First-principles data

Q: What does DFT-PBEsol give for Ge$_{2}$SiN$_{4}$ (space group #74)?
A: The atomic volume is 9.4 Å³ per atom.

Task: estimate the SevenNet-0 (machine-learned potential) result for ZrLi$_{2}$TeO$_{6}$ (space group #146) (biaxial ε$_{∥}$ = +1.6%, (0001) plane).
Answer: atomic volume 11.4 Å³ per atom
Measurements on unstrained ZrLi2TeO6 (R3) find a volume of 10.69 Å³/atom (diffraction).

Task: estimate the DFT-PBEsol result for PbTiSrBaO$_{6}$ (space group #216).
Answer: atomic volume 13.7 Å³ per atom

Q: What does rigid-ion Morse (force field) give for the strontium calcium titanium oxide SrCaTi$_{2}$O$_{6}$ (space group #121)?
A: The atomic volume is 11.7 Å³ per atom.

Q: What does MACE-MPA-0 (machine-learned potential) give for LuAP (space group #167)?
A: The atomic volume is 10.0 Å³ per atom.

Q: What does PET-OMat-S+D3(BJ) (machine-learned potential) give for the sodium bismuth oxide NaBiO$_{2}$ (space group #194)?
A: The atomic volume is 19.0 Å³ per atom.
Experiment gives NaBiO2 (C2/c) a volume of 15.60 Å³/atom (diffraction).

Task: estimate the BLYP result for PtNi3GeSi3 (space group Pm).
Answer: atomic volume 14.4 Å³ per atom

Q: What does PBE+D3(BJ) give for the tungsten molybdenum tantalum sulfide WMoTa$_{2}$S$_{8}$ (space group #156) (pressurized to 1 GPa)?
A: The atomic volume is 17.7 Å³ per atom.

Task: estimate the PET-MAD-S 1.6 (machine-learned potential) result for alpha-Si3N4 (space group P31c) (at 3 GPa).
Answer: atomic volume 10.3 Å³ per atom
When Si3N4 (P31c) at ambient pressure is measured, the volume is 10.49 Å³/atom (diffraction).

Task: estimate the DFT-PBEsol result for TaC (space group P63/mmc) (started as wurtzite).
Answer: atomic volume 12.9 Å³ per atom
In the lab, TaC (Fm-3m) shows a volume of 11.04 Å³/atom (diffraction).

Task: estimate the DFT-r2SCAN result for Al3P2As (space group Imm2).
Answer: atomic volume 21.2 Å³ per atom

Task: estimate the DFT-PBEsol result for the magnesium beryllium zinc sulfide MgBeZn$_{2}$S$_{4}$ (space group #160) (uniaxially strained by +2.4% along [1-100]).
Answer: atomic volume 18.9 Å³ per atom

Q: What does PET-OMAD-S (machine-learned potential) give for the Pt-Cu compound PtCu$_{6}$ (space group #166) (pressurized to 10 GPa)?
A: The atomic volume is 11.5 Å³ per atom.

Task: estimate the DFT (LDA) result for the Mn-Co compound MnCo (space group #221) (biaxial ε$_{∥}$ = -1.5%, (111) plane).
Answer: atomic volume 10.6 Å³ per atom

Task: estimate the DFT-PBEsol result for the barium strontium tin oxide BaSr$_{2}$Sn$_{3}$O$_{9}$ (space group #123) (biaxial ε$_{∥}$ = +0.8%, (001) plane).
Answer: atomic volume 13.8 Å³ per atom

Q: What does SevenNet-0+D3(BJ) (machine-learned potential) give for ZnHgI4 (space group P-4m2) (-1.6% uniaxial strain along [100])?
A: The atomic volume is 37.5 Å³ per atom.

Task: estimate the DFT-r2SCAN result for ScLaBr$_{4}$Cl$_{2}$ (space group #6) (uniaxially strained by -0.75% along [001]) (remark: doubtful: the cell may not be fully relaxed).
Answer: atomic volume 31.0 Å³ per atom

Q: What does MS2 give for HfTiCN (space group #123) (biaxial ε$_{∥}$ = +1%, (001) plane)?
A: The atomic volume is 11.0 Å³ per atom.

Task: estimate the PET-OMAD-S+D3(BJ) (machine-learned potential) result for the copper indium chloride CuInCl$_{4}$ (space group #10) (pressurized to 4 GPa).
Answer: atomic volume 19.0 Å³ per atom

Q: What does DFT-PBE give for the cesium thallium titanium bromide CsTlTiBr$_{6}$ (space group #156)?
A: The atomic volume is 36.9 Å³ per atom.

Q: What does DFT-PBE give for SnSiO4 (space group Pmmm) (at 5 GPa)?
A: The atomic volume is 10.2 Å³ per atom.

Q: What does LDA+U give for BiCuBr$_{2}$I$_{2}$ (space group #10) (pressurized to 1.5 GPa)?
A: The atomic volume is 28.4 Å³ per atom.

Q: What does DFT-r2SCAN give for the vanadium molybdenum nitride VMoN$_{2}$ (space group #164) (uniaxially strained by +2% along [0001])?
A: The atomic volume is 9.4 Å³ per atom.

Q: What does DFT-PBEsol give for the cadmium nickel oxide CdNiO$_{2}$ (space group #166)?
A: The atomic volume is 10.8 Å³ per atom.